Calculated properties

## NaV2O5 [Cmcm]
r2SCAN+rVV10 results
net spin moment: 0.12 μB per atom

## ordered Ba0.5Sr0.5HfO3 [P4/mmm], +3.6% shear strain between [110] and [001]
rev-vdW-DF2 results
directional harmonic mean hole mass ⟨1/mh*⟩⁻¹: 1.185 m_0

## V2BiO6 [P42/mnm]
DFT (r2SCAN) results
maximum local spin moment: 0.780 μ_B

## ordered In0.8Ga0.2P [R3m]
MACE-MPA-0 (machine-learned potential) results
remark: without LO-TO splitting
top zone-centre optical mode: 337 cm^-1

## ordered ZnSe0.5Te0.5 [P3m1]
Stillinger-Weber (force field) results
polycrystalline shear modulus in the Voigt-Reuss-Hill approximation: 32.72 GPa
Hill-averaged Young's modulus: 86.14 GPa
C11: 132.3 GPa
C12: 63.27 GPa
C13: 49.14 GPa
C33: 118.8 GPa

## ordered In0.5Ga0.25Al0.25Sb [Pm]
PET-OMat-S (machine-learned potential) results
volume: 33.2 Å^3/atom

## niobium dioxide (NbO2) [I4_1/amd]
SevenNet-0 (machine-learned potential) results
min. optical phonon freq. at Γ (imag. as negative): -139.1 cm^-1

## lambda-Fe2W, +1.2% shear strain between [0001] and [1-100]
DFT (PBEsol) results
remark: doubtful
average nearest-neighbour interatomic distance: 2.418 angstrom
min. W–1NN distance: 2.687 angstrom
first-shell W bond distance (max.): 2.883 angstrom

## ordered Si0.5Ge0.5 [P3m1], +1% biaxial strain in the (10-10) plane
GFN1-xTB (tight binding) results
remark: doubtful: the gap is so narrow that the bands may be inverted
directional harmonic mean hole mass ⟨1/mh*⟩⁻¹: 0.146 m_0

## MgCu5S6 (magnesium copper sulfide) [Cm]
PET-OMat-S (machine-learned potential) results
min. optical phonon freq. at Γ (imag. as negative): 61.56 cm^-1

## scandium aluminate (ScAlO3) [Cm]
DFT (LDA) results
remark: doubtful: it includes the strain energy of another functional's geometry
ΔHf: -3.54 eV atom⁻¹

## intermetallic FeCoPtNi [Pmmm], +1.5% uniaxial strain along [010]
DFT (PBEsol) results
first-shell Ni bond distance (max.): 2.599 angstrom
average lateral strain: -0.544 %

## intermetallic IrPt2CuAl2 [P-4m2]
DFT (PBEsol) results
calculated electronic band gap: 0.00 eV

## Li [Im-3m]
DFT (PBE) results
DOS near EF (about ±0.2 eV): 0.479 states/eV per atom
average vF: 8.397 10⁵ m/s
directionally averaged bare plasma frequency: 6.719 eV
⟨ρλ⟩ (orientational average): 9.435 10⁻¹⁶ Ω m²
observed: plasma energy = 6.4 eV (by fitting optical data)

## intermetallic MoRe [Cmm2]
DFT (r2SCAN) results
DOS near EF (about ±0.2 eV): 0.840 states/eV per atom

## manganite (HMnO2), at 4 GPa
PBE+U results
directional harmonic mean hole mass ⟨1/mh*⟩⁻¹: 2.834 m_0
maximum local spin moment: 3.836 μ_B

## Mg2Cr2Zr2O9 (magnesium chromium zirconium oxide) [P-3c1]
PBE+U results
ΔHf: -3.13 eV atom⁻¹

## Ga3Al2P5 [Cm], -3% uniaxial strain along [100]
WC results
calculated electronic band gap: 1.12 eV

## lithium metathioborate (LiBS2) [P3m1], +1% uniaxial strain along [0001]
SevenNet-l3i5 (machine-learned potential) results
strain energy: 0.629 meV/atom
longitudinal stress in uniaxial tension (+) or compression (−): 1.331 GPa

## Au2AgSn [P-6m2], +1% biaxial strain in the (0001) plane
LAK results
DOS near EF (about ±0.2 eV): 0.476 states/eV per atom

## ordered Hf0.5Zr0.25Ti0.25O2 [P2]
DFT (PBE) results
volume: 13.7 Å^3/atom

## TlNaO (thallium sodium oxide) [P4/nmm]
r2SCAN+rVV10 results
DOS near EF (about ±0.2 eV): 0.304 states/eV per atom

## WSe2, sheet, -1% biaxial strain in its plane
HSE06@PBE results
calculated electronic band gap: 2.08 eV

## Sn2FeNbO6 (tin iron niobium oxide) [P4/mmm]
DFT (PBE) results
remark: not the ground state
mass density: 6.294 g/cc
average nearest-neighbour interatomic distance: 2.116 angstrom
a-axis lattice constant: 3.970 angstrom
cell length c: 8.073 angstrom
⟨dNN⟩ (Fe site, 6-fold coordination): 2.003 angstrom